{"compound": "YMn₂SnSi", "space_group": "I4mm", "system": "uniaxially strained by -1% along [110]", "method": "DFT-PBEsol", "V/N [Å3/atom]": 17}
{"compound": "B20 chromium monosilicide", "system": "(111) biaxial strain, ε = -1.5%", "experiment": "unstrained CrSi (P213): volume = 12.33 Å³/atom (diffraction)", "method": "BEEF-vdW", "V/N [Å3/atom]": 12}